- rhombohedral cesium hexabromotungstate(V) in #166, +4.5% biaxial strain in the (0001) plane: r2SCAN meta-GGA volume per atom 37.7 Å3/atom
- cubic TiIrPdCu in #216: r2SCAN meta-GGA volume per atom 14.0 Å3/atom
- tetragonal CaRh2GaSi in #107, at 15 GPa: PET-OMat-S (machine-learned potential) volume per atom 15.9 Å3/atom
- rhombohedral InGa4PAs4 in #160, +1.5% biaxial strain in the (0001) plane: GFN1-xTB (tight binding) volume per atom 24.4 Å3/atom
- CsK2ScP2O8 in P-3m1: vdW-DF2 volume per atom 15.5 Å3/atom; vs expt.: volume = 14.72 Å³/atom (293 K, diffraction)
- triclinic CaAg2SiSeS3 in #1: HSE06 hybrid DFT volume per atom 22.8 Å3/atom
- Heusler ScPd2Sn in Fm-3m, +3% uniaxial strain along [001]: SCAN+rVV10 volume per atom 17.2 Å3/atom; vs expt.: unstrained ScPd2Sn (Fm-3m): volume = 17.19 Å³/atom (diffraction)
- rhombohedral aluminum monoxycarbide in #166: PET-OMat-S (machine-learned potential) volume per atom 10.1 Å3/atom
- rhombohedral TaZrMoP3 in #146: r2SCAN meta-GGA volume per atom 16.2 Å3/atom
- TaTiW2 in P2/m: SevenNet-0 (machine-learned potential) volume per atom 16.6 Å3/atom
- orthorhombic scandium(III) selenide in #62: rev-vdW-DF2 volume per atom 21.2 Å3/atom
- trigonal HfTiO in #156: r2SCAN meta-GGA volume per atom 13.8 Å3/atom
- Pt3TeS5 in Cm, -3% uniaxial strain along [010]: HSE06+D3(BJ) volume per atom 18.3 Å3/atom
- Zn3AsCl2I in Pm: PBEsol+D3(BJ) volume per atom 25.5 Å3/atom
- CsAuS in Cmcm: BEEF-vdW volume per atom 37.0 Å3/atom
- hexagonal strontium telluride in #194, at 4.5 GPa: optB88-vdW volume per atom 34.3 Å3/atom